{"compound": "Zr3Co2Au", "space_group": "P4/mmm, tetragonal", "method": "DFT (LDA)", "largest atomic spin magnetic moment [μ_B]": 0.000}
{"compound": "CuInGeO4", "space_group": "Cc", "system": "Cr substituting for Ge, 1 in 4", "method": "DFT-PBEsol", "remark": "doubtful: differences from other cells or methods may come from unequal k-meshes, smearings or other settings", "largest atomic spin magnetic moment [μ_B]": 1.543}
{"compound": "(10-10)-oriented CoPt2O6 surface", "space_group": "P-31m, trigonal", "system": "13.2-Å-thick slab", "method": "HISS", "largest atomic spin magnetic moment [μ_B]": 3.243}
{"compound": "(010)-oriented CrRu5 surface", "space_group": "Cm, monoclinic", "system": "6.7-Å-thick slab", "method": "DFT-r2SCAN", "remark": "doubtful", "largest atomic spin magnetic moment [μ_B]": 3.426}
{"compound": "HNiOCl", "space_group": "P6_3mc, hexagonal", "method": "DFT-r2SCAN", "largest atomic spin magnetic moment [μ_B]": 1.657}
{"compound": "BeH2O2", "space_group": "P2_12_12_1, orthorhombic", "system": "arsenic replacing oxygen (AsO) (site 2 of 2), 1 out of 16", "method": "r2SCAN+D3(BJ)-ATM", "remark": "doubtful: the result may have an error that comes from the set-up or the analysis", "largest atomic spin magnetic moment [μ_B]": 0.093}
{"compound": "6H-BaFeO3", "space_group": "P63/mmc", "method": "DFT-HSE06", "remark": "doubtful: the cells may be in different spin or electronic states, so their differences needn't come from the stated change", "largest atomic spin magnetic moment [μ_B]": 4.073}
{"compound": "MnN", "space_group": "Fm-3m, cubic", "method": "HISS", "remark": "not the ground state", "largest atomic spin magnetic moment [μ_B]": 3.635, "experimental value": "MnN (theta-MnN, tetragonally distorted NaCl type, I4/mmm): ordered moment 3.3 μB (for Mn, 300 K, neutron powder diffraction)"}
{"compound": "Mn2Cl2BrI", "space_group": "Cm, monoclinic", "method": "r2SCAN+rVV10", "largest atomic spin magnetic moment [μ_B]": 4.578}
{"compound": "Sn6SiO8", "space_group": "F-43m, cubic", "system": "iron replacing silicon (FeSi), 1 out of 4", "method": "DFT-r2SCAN", "largest atomic spin magnetic moment [μ_B]": 3.815}
{"compound": "(010)-oriented double perovskite La2ZnIrO6 surface", "system": "8.6-Å-thick slab", "method": "r2SCAN+D3(BJ)", "largest atomic spin magnetic moment [μ_B]": 0.514}
{"compound": "(100)-oriented ReCr2O6 surface", "space_group": "P4_2/mnm, tetragonal", "system": "4.5-Å-thick slab", "method": "DFT-PBEsol", "largest atomic spin magnetic moment [μ_B]": 2.173}